Calculated properties

| crystal | symmetry | system | experimental value | method | remark | result |
|---|---|---|---|---|---|---|
| Li7Mg | P-6m2 | +1.6% biaxial strain in the (0001) plane | - | r²SCAN | - | average DOS within approximately ±0.2 eV of the Fermi level 0.462 states/eV per atom |
| Ni2Pt2GeSi3 | Pm | -0.8% biaxial strain parallel to (001) | - | optB88-vdW | - | average DOS within approximately ±0.2 eV of the Fermi level 0.247 states/eV per atom |
| SiGa | I-4m2 | - | - | PBEsol+SOC | - | average DOS within approximately ±0.2 eV of the Fermi level 0.450 states/eV per atom; avg. Fermi velocity vF 11.25 10⁵ m/s |
| ZnIr4Zr | F-43m | pressurized to 6 GPa | - | PBE | - | average DOS within approximately ±0.2 eV of the Fermi level 0.758 states/eV per atom |
| SnAu2Ag | Pmm2 | uniaxially strained by +3.6% along [010], zero transverse strain | - | r²SCAN | - | average DOS within approximately ±0.2 eV of the Fermi level 0.287 states/eV per atom |
| Ti3Hf2C5 | R-3m | +1% biaxial strain parallel to (0001) | - | r²SCAN | - | average DOS within approximately ±0.2 eV of the Fermi level 0.137 states/eV per atom; ΔE vs. the undeformed cell 3.751 meV per atom; ⟨σ∥⟩ (tension positive) 5.455 GPa |
| SnAl3 | P6_3/mmc | - | - | PBEsol | - | average DOS within approximately ±0.2 eV of the Fermi level 0.512 states/eV per atom |
| CuAl2 | P-3m1 | - | - | PBE | - | average DOS within approximately ±0.2 eV of the Fermi level 0.226 states/eV per atom; avg. Fermi velocity vF 10.52 10⁵ m/s |
| FeMn | P4/mmm | biaxially strained by -4.5% in the (100) plane, cell otherwise fixed | - | r²SCAN | doubtful | average DOS within approximately ±0.2 eV of the Fermi level 1.254 states/eV per atom; avg. Fermi velocity vF 3.688 10⁵ m/s |
| CuSnS2 | P4mm | - | - | MS2 | - | average DOS within approximately ±0.2 eV of the Fermi level 0.332 states/eV per atom; avg. Fermi velocity vF 6.276 10⁵ m/s |
| SnPd3 | P-6m2 | biaxially strained by +2.4% in the (0001) plane, cell otherwise fixed | - | LDA | doubtful | average DOS within approximately ±0.2 eV of the Fermi level 0.722 states/eV per atom |
| NbWO4 | P-6m2 | -2% biaxial strain parallel to (0001) | - | PBE+D3(BJ) | - | average DOS within approximately ±0.2 eV of the Fermi level 0.436 states/eV per atom; ⟨σ∥⟩ (tension positive) -13.23 GPa |
| Pt4GeSi3 | Pm | uniaxial strain ε = +1% along [100] | - | LDA | - | average DOS within approximately ±0.2 eV of the Fermi level 0.235 states/eV per atom; ΔE vs. the undeformed cell 0.769 meV per atom; longitudinal stress in uniaxial tension (+) or compression (−) 1.512 GPa |
| NiPd | R-3m | - | - | BLYP | - | average DOS within approximately ±0.2 eV of the Fermi level 1.532 states/eV per atom; avg. Fermi velocity vF 2.944 10⁵ m/s; spin polarization near the Fermi level -79.16 %; largest single-site spin moment (m_max) 0.794 Bohr magnetons |
| Nb2Ta3C5 | C2/m | - | - | SCAN | - | average DOS within approximately ±0.2 eV of the Fermi level 0.321 states/eV per atom |
| Sn2Si3C2Ge3 | R3m | - | - | SCAN | - | average DOS within approximately ±0.2 eV of the Fermi level 0.115 states/eV per atom |
| Au3AsSe4 | I-42m | - | - | vdW-DF-C09 | - | average DOS within approximately ±0.2 eV of the Fermi level 0.512 states/eV per atom |
| B2 NiMn | Pm-3m | - | - | revPBE | - | average DOS within approximately ±0.2 eV of the Fermi level 0.750 states/eV per atom; avg. Fermi velocity vF 3.484 10⁵ m/s; spin polarization near the Fermi level -64.39 %; largest single-site spin moment (m_max) 3.426 Bohr magnetons |
| MoTaS4 | - | ultrathin sheet | - | r²SCAN | - | average DOS within approximately ±0.2 eV of the Fermi level 0.400 states/eV per atom |
| Mn2LaGe2 | I4/mmm | -1.5% biaxial strain parallel to (001) | Mn2LaGe2 (I4/mmm): ordered moment 3.13 μB (for Mn, roughly, the total of in-plane spiral and ferromagnetic components, at 28 K, by neutron diffraction, on a powder) | PBEsol | - | average DOS within approximately ±0.2 eV of the Fermi level 0.663 states/eV per atom; spin polarization near the Fermi level -32.14 %; largest single-site spin moment (m_max) 2.185 Bohr magnetons |
| hexagonal close-packed La | - | - | - | PBE | - | average DOS within approximately ±0.2 eV of the Fermi level 1.779 states/eV per atom |
| Pt3CoHf2Si4 | P-4m2 | +4.5% biaxial strain parallel to (001) | - | LDA | - | average DOS within approximately ±0.2 eV of the Fermi level 0.582 states/eV per atom; spin polarization near the Fermi level -11.58 %; largest single-site spin moment (m_max) 0.684 Bohr magnetons |
| AlNb6Sb | Pm-3 | uniaxial strain ε = +1.5% along [111] | - | PBEsol | - | average DOS within approximately ±0.2 eV of the Fermi level 1.313 states/eV per atom; ΔE vs. the undeformed cell 1.377 meV per atom; longitudinal stress in uniaxial tension (+) or compression (−) 1.762 GPa |
| Sn2NiCu5 | Amm2 | - | - | MS2 | - | average DOS within approximately ±0.2 eV of the Fermi level 0.393 states/eV per atom |
| NiHfSi4 | R-3m | - | - | r²SCAN | - | average DOS within approximately ±0.2 eV of the Fermi level 0.298 states/eV per atom |
| MoSSe | P-3m1 | at the lattice parameters of HfSSe | - | LDA | doubtful | average DOS within approximately ±0.2 eV of the Fermi level 0.528 states/eV per atom |
| Pd2SrAsP | I4mm | - | - | LDA | - | average DOS within approximately ±0.2 eV of the Fermi level 0.395 states/eV per atom |
| Ru6NbTa | P4/mmm | uniaxial strain ε = +1.5% along [100] | - | r²SCAN | - | average DOS within approximately ±0.2 eV of the Fermi level 1.110 states/eV per atom; longitudinal stress in uniaxial tension (+) or compression (−) 3.836 GPa |
| VLi2Se2 | P-4m2 | - | - | PBEsol | - | average DOS within approximately ±0.2 eV of the Fermi level 0.456 states/eV per atom; spin polarization near the Fermi level 94.52 %; largest single-site spin moment (m_max) 2.483 Bohr magnetons |
| SbNbCl8 | C2/m | - | - | PBE+D3(BJ) | - | average DOS within approximately ±0.2 eV of the Fermi level 0.279 states/eV per atom |
| NbPC | R-3m | at the lattice parameters of CrPC | - | rev-vdW-DF2 | - | average DOS within approximately ±0.2 eV of the Fermi level 0.429 states/eV per atom |
| Al2CoRu | P4/mmm | pressurized to 3 GPa | - | r²SCAN | - | average DOS within approximately ±0.2 eV of the Fermi level 0.430 states/eV per atom; avg. Fermi velocity vF 4.973 10⁵ m/s |